{"compound": "chalcopyrite CdGeAs₂", "space_group": "I-42d", "observed": "C44 = 43.2 GPa (single crystal), Poisson's ratio = 0.315, longitudinal speed of sound = 3.78 km/s, Debye temperature = 240.9 K (chalcopyrite, calorimetric, extrapolated to 0 K)", "method": "DFT-r2SCAN", "C44 [GPa]": 42.34, "VRH Poisson's ratio": 0.284, "polycrystalline longitudinal elastic wave velocity v_l [km/s]": 4.322, "isotropic aggregate V_S [km/s]": 2.374, "elastic-constant Debye temperature T_D [K]": 268.6}
{"compound": "CoPdSi4", "space_group": "P4/mmm", "method": "PET-OMat-S (machine-learned potential)", "C44 [GPa]": 47.98, "VRH Poisson's ratio": 0.354, "polycrystalline longitudinal elastic wave velocity v_l [km/s]": 5.952, "isotropic aggregate V_S [km/s]": 2.833, "elastic-constant Debye temperature T_D [K]": 390.4}
{"compound": "In₂CuKSe₄", "space_group": "I-42m", "method": "MACE-MPA-0 (machine-learned potential)", "C44 [GPa]": 6.43, "VRH Poisson's ratio": 0.417, "polycrystalline longitudinal elastic wave velocity v_l [km/s]": 3.209, "isotropic aggregate V_S [km/s]": 1.208, "elastic-constant Debye temperature T_D [K]": 130.4}
{"compound": "GaScB₂O₆", "space_group": "R-3", "method": "PET-OMat-S (machine-learned potential)", "C44 [GPa]": 77.45, "VRH Poisson's ratio": 0.272, "polycrystalline longitudinal elastic wave velocity v_l [km/s]": 8.539, "isotropic aggregate V_S [km/s]": 4.778, "elastic-constant Debye temperature T_D [K]": 745.1}
{"compound": "Ge₂MgS₂Te", "space_group": "P-3m1", "method": "MACE-MPA-0 (machine-learned potential)", "C44 [GPa]": 38.80, "VRH Poisson's ratio": 0.296, "polycrystalline longitudinal elastic wave velocity v_l [km/s]": 4.730, "isotropic aggregate V_S [km/s]": 2.545, "elastic-constant Debye temperature T_D [K]": 301.2}
{"compound": "InCuBr₄", "space_group": "I-4", "method": "PET-MAD-S 1.6 (machine-learned potential)", "C44 [GPa]": 10.39, "VRH Poisson's ratio": 0.257, "polycrystalline longitudinal elastic wave velocity v_l [km/s]": 2.027, "isotropic aggregate V_S [km/s]": 1.159, "elastic-constant Debye temperature T_D [K]": 121.4}
{"compound": "BeMnO2", "space_group": "I-42d", "system": "on the lattice of BeCdO2", "method": "PET-OMat-S (machine-learned potential)", "C44 [GPa]": 78.97, "VRH Poisson's ratio": 0.270, "polycrystalline longitudinal elastic wave velocity v_l [km/s]": 6.753, "isotropic aggregate V_S [km/s]": 3.790, "elastic-constant Debye temperature T_D [K]": 568.3}
{"compound": "Ni₅Pd₃", "space_group": "P4/mmm", "method": "PET-OMat-S (machine-learned potential)", "C44 [GPa]": 107.8, "VRH Poisson's ratio": 0.330, "polycrystalline longitudinal elastic wave velocity v_l [km/s]": 5.220, "isotropic aggregate V_S [km/s]": 2.628, "elastic-constant Debye temperature T_D [K]": 377.2}
{"compound": "Ir₃Ge", "space_group": "Pm-3m", "system": "fixed Ni₃Ge cell", "method": "rVV10", "C44 [GPa]": 375.1, "VRH Poisson's ratio": 0.350, "polycrystalline longitudinal elastic wave velocity v_l [km/s]": 6.989, "isotropic aggregate V_S [km/s]": 3.356, "elastic-constant Debye temperature T_D [K]": 495.4}
{"compound": "Co₂Sb₃", "space_group": "R-3c", "method": "PET-OMat-S (machine-learned potential)", "C44 [GPa]": 61.58, "VRH Poisson's ratio": 0.307, "polycrystalline longitudinal elastic wave velocity v_l [km/s]": 4.320, "isotropic aggregate V_S [km/s]": 2.281, "elastic-constant Debye temperature T_D [K]": 282.1}
{"compound": "In4GaSb5", "space_group": "I-4", "method": "SevenNet-l3i5+D3(BJ) (machine-learned potential)", "C44 [GPa]": 16.00, "VRH Poisson's ratio": 0.361, "empirical Vickers hardness estimate [GPa]": 1.933, "polycrystalline longitudinal elastic wave velocity v_l [km/s]": 3.242, "isotropic aggregate V_S [km/s]": 1.510, "elastic-constant Debye temperature T_D [K]": 156.8}
{"compound": "Ga5AlN4P2", "space_group": "R3", "method": "PET-OMAD-S (machine-learned potential)", "C44 [GPa]": 59.90, "VRH Poisson's ratio": 0.260, "empirical Vickers hardness estimate [GPa]": 10.93, "polycrystalline longitudinal elastic wave velocity v_l [km/s]": 6.720, "isotropic aggregate V_S [km/s]": 3.829, "elastic-constant Debye temperature T_D [K]": 527.8}
{"compound": "InMnHf₂", "space_group": "P4/mmm", "method": "PET-OMat-S (machine-learned potential)", "C44 [GPa]": 41.51, "VRH Poisson's ratio": 0.342, "polycrystalline longitudinal elastic wave velocity v_l [km/s]": 3.728, "isotropic aggregate V_S [km/s]": 1.827, "elastic-constant Debye temperature T_D [K]": 229.3}
{"compound": "Nb₂BiInO₈", "space_group": "I-4", "method": "CHGNet 0.3.0+D3(BJ) (machine-learned potential)", "C44 [GPa]": 4.39, "VRH Poisson's ratio": 0.433}
{"compound": "CaSbO3", "space_group": "R-3", "method": "SevenNet-l3i5+D3(BJ) (machine-learned potential)", "C44 [GPa]": 52.76, "VRH Poisson's ratio": 0.305, "polycrystalline longitudinal elastic wave velocity v_l [km/s]": 6.111, "isotropic aggregate V_S [km/s]": 3.237, "elastic-constant Debye temperature T_D [K]": 450.0}
{"compound": "Ni₂CoMgB", "space_group": "P4/mmm", "method": "PET-OMat-S (machine-learned potential)", "C44 [GPa]": 68.99, "VRH Poisson's ratio": 0.281, "polycrystalline longitudinal elastic wave velocity v_l [km/s]": 6.626, "isotropic aggregate V_S [km/s]": 3.658, "elastic-constant Debye temperature T_D [K]": 540.6}
{"compound": "BiYLaO₂", "space_group": "P4/mmm", "method": "MACE-MPA-0 (machine-learned potential)", "C44 [GPa]": 7.07, "VRH Poisson's ratio": 0.376}
{"compound": "LaAgSb", "space_group": "P63/mmc", "method": "DFT-PBEsol", "C44 [GPa]": 48.98, "VRH Poisson's ratio": 0.263, "polycrystalline longitudinal elastic wave velocity v_l [km/s]": 3.931, "isotropic aggregate V_S [km/s]": 2.229, "elastic-constant Debye temperature T_D [K]": 249.1}
{"compound": "PtIr", "space_group": "I4₁/amd", "method": "PET-OMAD-S (machine-learned potential)", "C44 [GPa]": 157.3, "VRH Poisson's ratio": 0.288, "polycrystalline longitudinal elastic wave velocity v_l [km/s]": 4.707, "isotropic aggregate V_S [km/s]": 2.570, "elastic-constant Debye temperature T_D [K]": 349.9}
{"compound": "RhLuLiSb", "space_group": "F-43m", "method": "DFT-PBEsol", "C44 [GPa]": 77.19, "VRH Poisson's ratio": 0.279, "polycrystalline longitudinal elastic wave velocity v_l [km/s]": 4.385, "isotropic aggregate V_S [km/s]": 2.429, "elastic-constant Debye temperature T_D [K]": 313.2}
{"compound": "AlMoCo₇Ta₃", "space_group": "P3m1", "method": "PET-OMat-S (machine-learned potential)", "C44 [GPa]": 59.61, "VRH Poisson's ratio": 0.328, "polycrystalline longitudinal elastic wave velocity v_l [km/s]": 5.411, "isotropic aggregate V_S [km/s]": 2.740, "elastic-constant Debye temperature T_D [K]": 389.2}
{"compound": "Zn₂PtGe", "space_group": "P6₃/mmc", "method": "MACE-MPA-0 (machine-learned potential)", "C44 [GPa]": 26.73, "VRH Poisson's ratio": 0.406, "polycrystalline longitudinal elastic wave velocity v_l [km/s]": 3.821, "isotropic aggregate V_S [km/s]": 1.523, "elastic-constant Debye temperature T_D [K]": 202.7}
{"compound": "Pd₂Ni₂Fe₇Cr₃", "space_group": "P4mm", "method": "SevenNet-0 (machine-learned potential)", "C44 [GPa]": 108.0, "VRH Poisson's ratio": 0.366, "polycrystalline longitudinal elastic wave velocity v_l [km/s]": 5.142, "isotropic aggregate V_S [km/s]": 2.365, "elastic-constant Debye temperature T_D [K]": 346.6}
{"compound": "Mg₃CdBe₃S₇", "space_group": "R3m", "method": "PET-OMAD-S (machine-learned potential)", "C44 [GPa]": 16.89, "VRH Poisson's ratio": 0.338, "polycrystalline longitudinal elastic wave velocity v_l [km/s]": 6.044, "isotropic aggregate V_S [km/s]": 2.993, "elastic-constant Debye temperature T_D [K]": 374.5}
{"compound": "RbNaRuF6", "space_group": "P312", "method": "SevenNet-0 (machine-learned potential)", "C44 [GPa]": 10.66, "VRH Poisson's ratio": 0.335, "polycrystalline longitudinal elastic wave velocity v_l [km/s]": 3.230, "isotropic aggregate V_S [km/s]": 1.610, "elastic-constant Debye temperature T_D [K]": 202.3}
{"compound": "WV₈", "space_group": "I4/mmm", "method": "PET-OMAD-S (machine-learned potential)", "C44 [GPa]": 7.15, "VRH Poisson's ratio": 0.454, "polycrystalline longitudinal elastic wave velocity v_l [km/s]": 4.909, "isotropic aggregate V_S [km/s]": 1.430, "elastic-constant Debye temperature T_D [K]": 205.1}
{"compound": "NaLi2YP2", "space_group": "P-3m1", "system": "on the lattice of NaLi2AcP2", "method": "MACE-MPA-0 (machine-learned potential)", "C44 [GPa]": 29.44, "VRH Poisson's ratio": 0.062, "polycrystalline longitudinal elastic wave velocity v_l [km/s]": 4.697, "isotropic aggregate V_S [km/s]": 3.209, "elastic-constant Debye temperature T_D [K]": 380.1}
{"compound": "ZnCd₅S₅Te", "space_group": "P3m1", "method": "MACE-MPA-0 (machine-learned potential)", "C44 [GPa]": 12.74, "VRH Poisson's ratio": 0.360, "polycrystalline longitudinal elastic wave velocity v_l [km/s]": 3.735, "isotropic aggregate V_S [km/s]": 1.746, "elastic-constant Debye temperature T_D [K]": 195.6}
{"compound": "Nb₃HfO₆", "space_group": "R-3", "method": "PET-OMat-S (machine-learned potential)", "C44 [GPa]": 75.67, "VRH Poisson's ratio": 0.306, "polycrystalline longitudinal elastic wave velocity v_l [km/s]": 5.953, "isotropic aggregate V_S [km/s]": 3.147, "elastic-constant Debye temperature T_D [K]": 430.8}
{"compound": "In₆N₃PAs₂", "space_group": "P3m1", "system": "P3m1 chemical order, 17% hetero-pairs", "method": "PET-MAD-S 1.6 (machine-learned potential)", "C44 [GPa]": 27.51, "highest zone-center phonon frequency of the computed cell [cm⁻¹]": 552.4, "total energy with respect to the P3m1 configuration with 33% unlike-atom pairs [meV per atom]": -11.37, "VRH Poisson's ratio": 0.325, "empirical Vickers hardness estimate [GPa]": 5.053, "polycrystalline longitudinal elastic wave velocity v_l [km/s]": 4.634}
{"compound": "Bi₃CuRh₄La₂", "space_group": "P-4m2", "method": "MACE-MPA-0 (machine-learned potential)", "remark": "doubtful: it relaxed to a cell whose proportions differ from the given one's by over 8%", "C44 [GPa]": 20.05, "VRH Poisson's ratio": 0.407, "polycrystalline longitudinal elastic wave velocity v_l [km/s]": 3.375, "isotropic aggregate V_S [km/s]": 1.337, "elastic-constant Debye temperature T_D [K]": 160.5}
{"compound": "Ga₄P₃Bi", "space_group": "I-42m", "method": "GFN1-xTB (tight binding)", "C44 [GPa]": 35.96, "VRH Poisson's ratio": 0.285, "polycrystalline longitudinal elastic wave velocity v_l [km/s]": 4.508, "isotropic aggregate V_S [km/s]": 2.470, "elastic-constant Debye temperature T_D [K]": 277.8}